DFT results

* PdAu₃Sn₂ (C2/m, no. 12), (001)-plane biaxial strain: +0.75%: GGA-PBE longest distance from Pd to its first shell of neighbours 3.495 Å, strain normal to the (001) plane -0.956 %
* TiCoAl (P3m1): GGA-PBE lattice constant a 2.857 Å, lattice constant c 6.095 Å, density 5.157 g/cm³, mean distance to the nearest neighbour 2.475 Å
* WMo₂Si₆ (C222, no. 21), (010)-plane biaxial strain: -1%: GGA-PBEsol longest distance from Si to its first shell of neighbours 2.674 Å, strain normal to the (010) plane 0.519 %
* ZrS₂ (P3̄m1, no. 164): r2SCAN meta-GGA computed band gap 0.99 eV [experimental value: band gap 1.68 eV (1T octahedral layered)]
* Pt2PdNiSi4 (Pm): GGA-PBEsol density of states within about 0.2 eV of the Fermi level 0.281 states/eV per atom
* zinc-blende GaSb, +2% strain applied along the [111] axis: GGA-PBE volume 30.3 Å³ per atom
* Ag₂AuSn (Pmm2, no. 25): RPBE density of states within about 0.2 eV of the Fermi level 0.279 states/eV per atom
* SnGeSSe, sheet: HSEsol (remark: doubtful) electron affinity 3.64 eV
* Sb₂SeTe₂, two-dimensional structure: GGA-PBE (remark: without LO-TO splitting) highest zone-center phonon frequency 180 cm⁻¹
* Cs₂CuNbSe₄ (Fddd, no. 70), external pressure of 1.5 GPa: PET-OMAD-S (machine-learned potential) volume 30.0 Å³ per atom [experimental value: Cs2CuNbSe4 (Fddd) at ambient pressure: volume 33.39 Å³/atom (293 K, diffraction)]
* HfWV₂O₈ (Pmmm, no. 47): GGA-PBE volume 11.3 Å³ per atom
* CuNbO₃ (R3̄, no. 148): SevenNet-0 (machine-learned potential) shear modulus (Hill average) 12.44 GPa, Young's modulus (Hill average) 34.86 GPa, energy relative to the R-3c structure 36.92 meV/atom, Poisson's ratio (Hill average) 0.401
* Pd₂Ni₂SiGe₃ (Pm, no. 6), (001)-plane biaxial strain: +3%: GGA-PBEsol longest distance from Ge to its first shell of neighbours 2.939 Å, strain normal to the (001) plane -3.467 %
* ordered Si₀.₅Ge₀.₅ (Imm2, no. 44), (001)-plane biaxial strain: -0.5%: GGA-PBE energy relative to the unstrained cell 0.529 meV/atom, mean in-plane stress, positive in tension -0.716 GPa
* GeBiSbTe₄, two-dimensional structure, biaxially strained in plane by +0.5%: HSE06@PBE (remark: doubtful) electron affinity 4.61 eV
* TiS₂, two-dimensional structure: MS2 ionization potential 7.06 eV
* ZrV₂H₄ (I4₁/a, no. 88), (110)-plane biaxial strain: +3.6%: GGA-PBEsol density of states within about 0.4 eV of the Fermi level 0.541 states/eV per atom
* GeSi3C3Sn (P3m1): MACE-MPA-0 (machine-learned potential) (remark: doubtful: it relaxed to a cell whose proportions differ from the given one's by over 8%; without LO-TO splitting) highest zone-center phonon frequency 766 cm⁻¹
* Ge₃ZrTi₂O₉ (P4/mmm, no. 123): r2SCAN meta-GGA mean electron effective mass 0.29 electron masses
* NiAuSn₆Bi₂ (C2, no. 5), (010)-plane biaxial strain: -2.25%: GGA-PBEsol volume 24.1 Å³ per atom
* Zn₂InN (Cmcm, no. 63): revPBE computed band gap 0.00 eV
* HfZrMo₄N₆ (P312, no. 149), (0001)-plane biaxial strain: -0.5%: PET-OMAD-S (machine-learned potential) volume 10.4 Å³ per atom
* Sc3InN4 (C2/m): HSE03 computed band gap 1.87 eV
* CoPt2Al (P3m1), at 10 GPa: GGA-PBEsol density of states within about 0.2 eV of the Fermi level 0.967 states/eV per atom, mean Fermi velocity 3.102 10⁵ m/s, spin polarisation near the Fermi level -40.17 %, largest spin moment on one atom 1.130 μB